We ran GW (G₀W₀@PBE) on tetragonal SnTi3S8 (space group P-4, No. 81) and found that its calculated band gap is 2.57 eV.

We ran PBEsol on Na2SO4-V (under biaxial strain of +3% in the (001) plane) (remark: doubtful) and found that its hole mass (harmonic mean over directions) is 7.002 m_e.

When GeSiO4 (space group Pmn21) (+4.5% shear strain between [001] and [100]) is calculated with PBE+D3, the mean electron mass is 0.36 m_e.

When orthorhombic MnFeCoNi (space group Pmm2, No. 25) is calculated with PBEsol, the volume is 10.6 Å³/atom.

We ran PBEsol on Lu2InGaO6 (space group P-3m1) (on the lattice of Sc2InGaO6) (remark: without LO-TO splitting) and found that its top optical phonon is 787 cm-1.

When rhombohedral ZnHgSTe (space group R3m, No. 160) (constrained to the CdHgSTe lattice) is calculated with PBE, the mean distance to the nearest neighbour is 2.575 Å and the mean distance from the Zn site to its 4 nearest neighbours is 2.671 Å.

When monoclinic GaY5N6 (space group Cm, No. 8) is calculated with PET-MAD-S 1.6 (machine-learned potential), the lowest optical phonon at the zone centre (negative if imaginary) is 61.76 cm⁻¹.

We ran HSE06@PBE on tetragonal PbSrZrSnO6 (space group P4/mmm, No. 123) and found that its calculated band gap is 3.63 eV.

We ran r2SCAN+D3(BJ) on WSTe (space group Pm) (-1% uniaxial strain along [010]) and found that its volume is 22.2 Å³/atom.

When cubic BaTiO3 (space group Pm-3m, No. 221) (under biaxial strain of +2.4% in the (110) plane) is calculated with GW (G₀W₀@PBE), the calculated smallest direct gap is 2.852 eV. Experimentally, unstrained BaTiO3 (Pm-3m) has a band gap of 3.41 eV (thermal gap from high-temperature equilibrium conductivity (above 600 C), conductivity minimum vs PO2).

We ran PBEsol on CoNiSn2 (space group Pmma) and found that its volume is 16.7 Å³/atom.

When trigonal Cd2AsCl (space group P3m1, No. 156) (under biaxial strain of -1.2% in the (0001) plane) is calculated with PBE, the volume is 30.7 Å³/atom.

We ran PBE on rhombohedral CrNiTi2O6 (space group R3, No. 146) (remark: not the ground state) and found that its net moment is 0.40 μB/atom.

When rhombohedral Sb (space group R-3m, No. 166) (under biaxial strain of +1.5% in the (0001) plane) is calculated with WC, the calculated band gap is 0.00 eV. In experiments on unstrained Sb (amorphous), the band gap is 0.1 eV.

When orthorhombic AlNbO4 (space group Cmmm, No. 65) (under biaxial strain of +1% in the (001) plane) is calculated with GW (G₀W₀@PBEsol), the calculated band gap is 2.94 eV.

When CrN (space group I4/mmm) (+1.2% biaxial strain in the (001) plane) is calculated with LDA, the volume is 8.3 Å³/atom. When unstrained CrN (Fm-3m) is measured, the volume is 8.92 Å³/atom (diffraction).